Crystal; Symmetry; Method; Bulk modulus [GPa]; lab value
wolframite-type MgWO4; P2/c; r2SCAN; 150; bulk modulus = 160 GPa (wolframite, powder, high-pressure x-ray diffraction)
CaCu5; P6/mmm; r2SCAN; 104; -
tetragonal lead squarate; I4/mcm; r²SCAN+rVV10; 69; -
wurtzite-stannite copper zinc silicon selenide; -; r2SCAN; 71; -
orthorhombic Sc₃GeS₂; Immm; r²SCAN+rVV10; 97; -
orthorhombic Ca₂PdCu₂; Immm; r2SCAN; 64; -
hexagonal CaBeGe; P6̄m2; r2SCAN; 63; -
rhombohedral Mn₂FeTaO₆; R3; r²SCAN+U; 168; -
orthorhombic Cd₂ZnS₃; Cmc2₁; r²SCAN+rVV10; 69; -
tetragonal TaVO₄; I4₁md; r²SCAN+U; 231; -
tetragonal AgCuAl₂S₄; I4̄; r²SCAN+rVV10; 82; -
CaIrSn; Pnma; r²SCAN+rVV10; 102; -
monoclinic K₅BiO₅; C2; r2SCAN; 32; -
tetragonal EuIrSi₃; I4mm; r2SCAN; 122; -
rhombohedral Mg₂NiWO₆; R3; r²SCAN+U+rVV10; 174; -
orthorhombic iron oxychloride; Pmmn; r²SCAN+U+rVV10; 44; bulk modulus = 45 GPa (FeOCl type, 6 K, XRD equation of state)
Ce3VO6; P21/c; r²SCAN+U; 143; -
NdRh2Al10; Cmcm; r2SCAN; 120; -
tetragonal Al₂SiS; I4̄2d; r2SCAN; 72; -
tetragonal Mg₄MnS₅; I4̄; r²SCAN+rVV10; 62; -
Hg2CdSe3; Cc; r²SCAN+rVV10; 53; -
tetragonal Be₂TeSe; I4̄2d; r²SCAN+rVV10; 70; -
cubic ScTi₂W; Fm3̄m; r2SCAN; 126; -
hexagonal SrZnGe; P6̄m2; r2SCAN; 51; -